First-principles data

Sb2B3N5 (I-4m2) by SCAN+rVV10 => computed band gap 0.00 eV
Pt5ZnAl2 (Cmmm) by DFT-HSE06 => computed band gap 0.00 eV
Ta2WVSe8 (P3m1) by rev-vdW-DF2 => computed band gap 0.00 eV
Co3Au3Sn2 (Pm), on the lattice of Co3Cu3Sn2 by DFT-HSE06 => computed band gap 0.00 eV
Ti2V2Si2C (Cm), at 12 GPa by MS1 => computed band gap 0.00 eV
WCr2PtC (P4/mmm), on the lattice of WCr2PtN by DFT-HSE06 => computed band gap 0.00 eV
C15 HfNi2 (Fd-3m) by DFT (LDA) => computed band gap 0.00 eV
Ca2NiO3Br (P4/nmm) by HSE06+D3(BJ) (remark: doubtful) => computed band gap 0.20 eV
FeNi2Pd2Cu3 (P4mm) by PBEsol+SOC => computed band gap 0.00 eV
C8H6O4 (P-1) by rVV10 => computed band gap 2.49 eV
Ta5W4Co (P4/mmm) by DFT (LDA) => computed band gap 0.00 eV
Ta2PdS6 (C2/m), +1% biaxial strain in the (100) plane by HSEsol => computed band gap 0.33 eV; vs experimental value: Ta2PdS6 (C2/m): band gap = 0.82 eV (nanostructure, 3 layers)